According to r²SCAN+rVV10, a (110) slab of tetragonal Cu2PdY3 [P4/mmm, #123] (film thickness 9.7 Å) has an electron work function of 3.30 eV. Experiment gives bulk IrHfGe (Pnma) a band gap of 0 eV (a metal, no gap). According to HSEsol, a (100) slab of orthorhombic IrHfGe [Pnma, #62] (film thickness 9.7 Å) has a theoretical energy gap of 0.00 eV. According to r²SCAN-L, Hg substituting for In in AgCuInGaSe4 [I-4] (1 in 4) (remark: doubtful: it includes the strain energy of another functional's geometry) has an energy of substitution of 1.51 eV. According to PBEsol, a (110) slab of orthorhombic NiCo2Rb2S4 [Fmmm, #69] (film thickness 4.9 Å) has a surface energy per unit area of 0.79 J/m2.